DFT results

With r2SCAN+SOC, we obtain for Pt3Au (Cmmm) a V/N of 15.8 Å3/atom.

With r2SCAN+D3(BJ)-ATM, we obtain for BaAu2BP (I4mm) a V/N of 22.5 Å3/atom.

Calculations on Ru$_7$PdSi$_4$ (I$\bar{4}$2m) with r²SCAN yield a V/N of 14.6 Å3/atom.

With EAM (force field), we obtain for Co$_2$Pt (Cmcm) a V/N of 12.2 Å3/atom.

With HSE12s, we obtain for MoCrSi$_3$C$_5$ (R3m) a V/N of 11.0 Å3/atom.

Calculations on Li2Te (P63/mmc) with SG4 yield a V/N of 22.3 Å3/atom. In experiments on Li2Te (Fm-3m), the volume is 22.93 Å³/atom (diffraction).

Calculations on HgMn$_3$Te$_4$ (P1) (uniaxial strain ∥ [010]: +1.5%) with PET-OMat-S (machine-learned potential) yield a V/N of 33.3 Å3/atom.

Calculations on ZrSnBr$_6$ (R$\bar{3}$) with HSE06 yield a V/N of 33.7 Å3/atom.

Calculations on Sn$_3$ZrS$_8$ (R$\bar{3}$m) with rVV10 yield a V/N of 23.9 Å3/atom.

Calculations on LiSc2NbO6 (R3) (+3% biaxial strain in the (0001) plane) with LDA yield a V/N of 11.5 Å3/atom.

Calculations on In$_2$PdBa (Cmcm) with PBEsol yield a V/N of 27.2 Å3/atom.

Calculations on BeKBr$_3$ (Cmc2$_1$) with PET-OMat-S+D3(BJ) (machine-learned potential) (remark: doubtful: it relaxed to a cell whose proportions differ from the given one's by over 8%) yield a V/N of 28.8 Å3/atom.

With r²SCAN, we obtain for Au$_7$Pd (Fm$\bar{3}$m) a V/N of 17.2 Å3/atom.

Calculations on tin dioxide (SnO$_2$) (P3$_2$21) with PET-OMat-S+D3(BJ) (machine-learned potential) yield a V/N of 16.3 Å3/atom. In the lab, SnO2 (P42/mnm) shows a volume of 11.97 Å³/atom (diffraction).

With non-SCC DFTB (tight binding), we obtain for silica (SiO$_2$) (C2) (uniaxial strain ∥ [100]: +1.5%) a V/N of 16.3 Å3/atom. In the lab, unstrained SiO2 (P3221) shows a volume of 12.56 Å³/atom (diffraction).

Calculations on ordered Zn$_{0.5}$Cd$_{0.5}$Se$_{0.25}$S$_{0.5}$Te$_{0.25}$ (Cm) with PET-OMat-S (machine-learned potential) yield a V/N of 26.3 Å3/atom.

With MS1, we obtain for Al$_2$In$_2$N$_3$As (Cmm2) a V/N of 15.5 Å3/atom.

Calculations on MgBeGe2P4 (I-4) (-1.2% biaxial strain in the (001) plane) with rSCAN yield a V/N of 19.4 Å3/atom.

With PBEsol, we obtain for Mg$_4$RbSb$_3$ (R$\bar{3}$m) a V/N of 30.9 Å3/atom.

With PET-MAD-S 1.6 (machine-learned potential), we obtain for Sc2AlN3 (I4/mmm) (+1.5% uniaxial strain along [001]) a V/N of 10.5 Å3/atom.

With r²SCAN, we obtain for GaAuScLi (F$\bar{4}$3m) a V/N of 16.2 Å3/atom.

With PBEsol, we obtain for TiBaLi$_2$O$_4$ (I$\bar{4}$2m) a V/N of 13.0 Å3/atom.

Calculations on antiperovskite SnCa$_3$O (Pm$\bar{3}$m) with HSE06 yield a V/N of 22.5 Å3/atom. When SnCa3O (Pm-3m) is measured, the volume is 22.59 Å³/atom (diffraction).

With r²SCAN, we obtain for Bi$_2$Fe (I4/mcm) a V/N of 23.5 Å3/atom.